Computed values

formula  symmetry  case  functional  remark  result  experiment
Pt2NiAg  #166  (11-20) surface plane, 8.2 Å thick film  DFT-r2SCAN  -  avg. NN distance r_NN 2.598 angstrom; extent of the slab's atomic coordinates along the surface normal 7.226 angstrom; shortest nearest-neighbor distance 2.511 angstrom  -
LaPtAuSi2  -  (100)-oriented film, around 11 Å in thickness, indices relative to the ordered structure's axes, outermost Au exchanged for Pd  DFT-HSE06  -  density of states N(E) averaged over approximately E_F ± 0.2 eV 0.341 states/eV per atom  -
LiSb3O8  P21/c  Pd substituting for Li, 1 in 4  r2SCAN+D3(BJ)-ATM  -  energy of substitution 5.2 eV  -
Sc4Ir2Si  R-3m  (0001) surface, 14.6 Å film  DFT-r2SCAN  -  avg. NN distance r_NN 2.728 angstrom; extent of the slab's atomic coordinates along the surface normal 12.96 angstrom; shortest nearest-neighbor distance 2.693 angstrom  -
Ca2Ir4InGe3  #115  As_Ge defect (4-fold site), As doping level: 16.7%  DFT-r2SCAN  -  lattice parameter along the a axis 4.218 angstrom; unit-cell parameter c 10.52 angstrom; average distance from the dopant site to its 4 nearest neighbors 2.579 angstrom; per-atom volume change ΔV/V_0 0.149 %  -
CsHg2InSe4  #23  -  DFT-r2SCAN  -  theoretical E_g^dir 1.857 eV  -
TaPd3  #194  -  vdW-DF3-opt2  -  density of states N(E) averaged over approximately E_F ± 0.4 eV 0.465 states/eV per atom  -
Zn5Se4Te  Cm  -  HISS  -  theoretical max. energy gap near E_F 2.334 eV; theoretical highest occupied to lowest unoccupied eigenvalue gap 2.334 eV  -
YMnCrSi2  I-4m2  Lu substituting for Y, 1 in 5  DFT-PBEsol  -  energy of substitution 0.2 eV  -
HgZn4Se2Te3  #160  (11-20) surface plane, 4.2 Å thick film  DFT-PBEsol  -  theoretical E_gap 2.0 eV  -
Cd3Zn3TeS3Se2  #8  -  DFT-HSE06  -  E_mix (ref. Cd3Zn3S4Se2 and Cd3Zn3Te4Se2, both Cm) 9.816 meV atom⁻¹  -
RhPt4  #87  -  DFT-r2SCAN  -  cell volume per atom 15 A^3/atom  -
SnSi4C3Ge2  #44  ultrathin sheet, 1-layer-thick film  DFT (LDA)  doubtful: differences from other cells or methods may come from unequal k-meshes, smearings or other settings  density of states N(E) averaged over approximately E_F ± 0.2 eV 0.170 states/eV per atom  -
Sr2CaPt7Al2  #166  Cd_Al defect, Cd doping level: 12.5%  DFT-r2SCAN  -  lattice parameter along the a axis 5.595 angstrom; unit-cell parameter c 25.32 angstrom; average distance from the dopant site to its 6 nearest neighbors 2.646 angstrom; per-atom volume change ΔV/V_0 0.770 %  -
VTiSi4  #22  -  PBEsol+DMFT  -  largest screened d-shell local moment in the paramagnetic phase 0.135 μB; max. d-shell μ_inst 1.836 μB; mass enhancement m*/m 1.148  -
K2HOCl  #11  (100) surface plane, 12.1 Å thick film  DFT-PBEsol  -  ionisation energy 4.4 eV  -
Zr2Al3  #83  (110) surface plane, 14.0 Å thick film  DFT-PBEsol  -  E_surf 2.3 J/m2  -
SrScPt2Zn  #119  (100) surface plane, 10.4 Å thick film  r2SCAN+SOC  -  density of states N(E) averaged over approximately E_F ± 0.2 eV 0.430 states/eV per atom  -
CoCuAl4  #156  neutral Cu_Al defect (next to 6 Al, 3 Co and 3 Cu), 24-atom host supercell  DFT-r2SCAN  -  density of states N(E) averaged over approximately E_F ± 0.4 eV 0.407 states/eV per atom; spin polarization near the Fermi level -18.90 %; largest local spin magnetic moment μ_spin 1.195 μB  -
Sr2ZnSb2  #36  -  PET-MAD-S 1.6+D3(BJ) (machine-learned potential)  -  G_Hill 23.34 GPa; modulus of elasticity (Hill average) 57.60 GPa; ν (Hill average) 0.234; aggregate compressional wave velocity V_P 3.616 km s⁻¹; aggregate shear-wave velocity V_S 2.131 km s⁻¹; θ_D^el 223.1 K  Sr2ZnSb2 (P63/mmc): longitudinal speed of sound 3.767 km/s (polycrystal, 295 K, ultrasonic pulse), transverse speed of sound 2.174 km/s (polycrystal, 295 K, ultrasonic pulse), Debye temperature 227 K (polycrystal, from elastic constants, from room-temperature ultrasonic sound velocities)
YCu3Ga2  Cmmm  neutral Y vacancy, 36-atom cell, from the pure elements  PET-MAD-S 1.6 (machine-learned potential)  -  defect formation enthalpy ΔH_f 4.0 eV  -
Ti2NiAs  #2  P_As defect, sublattice concentration 1/8  DFT-r2SCAN  -  density of states N(E) averaged over approximately E_F ± 0.4 eV 0.761 states/eV per atom  -
Ag5Cu2  #139  Li_Ag defect (site 3 of 3), sublattice concentration 1/25  DFT-r2SCAN  -  density of states N(E) averaged over approximately E_F ± 0.4 eV 0.270 states/eV per atom  -
stannite Cu2ZnGeS4  I-42m  -  PBE0-1/3  -  theoretical max. energy gap near E_F 3.150 eV; theoretical highest occupied to lowest unoccupied eigenvalue gap 3.150 eV  band gap 2.25 eV (stannite, 300 K, direct)